Calculated properties

r2SCAN run on Ba2HfTaO6 (10-11) in P-3m1 finished: E_surf = 1.41 J/m^2
r2SCAN run on Ti3Sn2C2 (0001) in R-3m finished: electron work function = 5.04 eV
r²SCAN+U run on Ba16Cu7ThHfTe7O48 in P4/mmm finished: bulk modulus B = 123 GPa
r²SCAN+rVV10 run on CrB2O6 in P21 finished: net spin moment = 0.00 μ_B/atom
HSE06 run on SnGe2Si in R3 finished: computed band-gap energy = 0.29 eV
HSE06 run on AlCrO3 in R3c finished: E_form = -2.74 eV atom⁻¹
r2SCAN run on Ta3Au2B4 in Immm finished: net spin moment = 0.00 μ_B/atom
r2SCAN run on FeGaB in Cmcm finished: maximum magnetic moment on an individual atom = 1.82 μB, magnetisation μ0M = 0.66 T, spin polarization ratio at the Fermi energy (absolute value) = 9 %, energy gain of the FM state over the most stable alternative spin configuration = 48 meV per magnetic atom
r²SCAN+rVV10, against HSE06's band edges run on GeSi14C15 in Cm, B on C's site finished: EA − EV = 0.82 eV, depth ΔE of the deepest defect level from the closer of Ec and Ev = 0.82 eV, acceptor PL peak energy = 1.80 eV, defect capture barrier Eb (classical) = 3.77 eV
r²SCAN, averaged at 300 K, over all directions run on YAgO2 in R-3m finished: average hole effective mass = 1.59 m_e
r²SCAN+rVV10 run on MgIn2Se4 (magnesium indium selenide) in Imma finished: E_form = -0.91 eV atom⁻¹
r²SCAN with independent particles and HSE06's gap, where absorption reaches 1 per μm run on Sr5Ru3H16 in R3m, gap: HSE06, wavelength: 589, thickness: 500 (remark: 0.35 eV above the gap) finished: optical absorption edge taken at α = 1 μm⁻¹ = 2.90 eV
r2SCAN run on D019 WCo3 in P63/mmc, (0001) surface finished: E_surf = 2.81 J/m^2
RPBE run on KNiCr4S8 in C2/m, (20-1) surface finished: ΔE_OH* (RPBE) = 0.23 eV
r²SCAN+rVV10 run on CdCl2 (cadmium dichloride) in R-3m, (0001) slab finished: electron affinity at the semilocal level = 4.13 eV, ionisation potential from a semi-local functional = 8.24 eV
r2SCAN run on MgRe2N4 in P2 finished: net spin moment = 0.00 μ_B/atom
r2SCAN run on NaCaAu2As2 in P-3m1 finished: bulk modulus B = 50 GPa
r²SCAN+rVV10 run on Tl5Bi3O (105) in I4/mcm finished: E_surf = 0.33 J/m^2
HSE06+D3 run on GaClF2 in P-1 finished: computed lowest direct bandgap = 4.74 eV, computed band-gap energy (incl. SOC) = 4.57 eV, crystallographic density Dx = 3.33 g cm⁻³, decomposition energy (negative if stable) = 23 meV/atom
r2SCAN run on NbMoS3 in P6322 (remark: without spin-orbit coupling) finished: computed band-gap energy = 0.09 eV
r2SCAN run on ScB3C3 in P-62m finished: E_form = -0.36 eV atom⁻¹
r2SCAN run on Zr4In2N in I41/amd finished: shear modulus μ = 57 GPa, Young's modulus E = 148 GPa
HSE06 run on BaSr3Ti4O12 in I4mm finished: cell volume per atom = 12.1 A^3/atom
r2SCAN run on BeO in Pm-3n finished: cell volume per atom = 8.4 A^3/atom [experimental value: BeO (P63mc): volume 6.90 Å³/atom (diffraction)]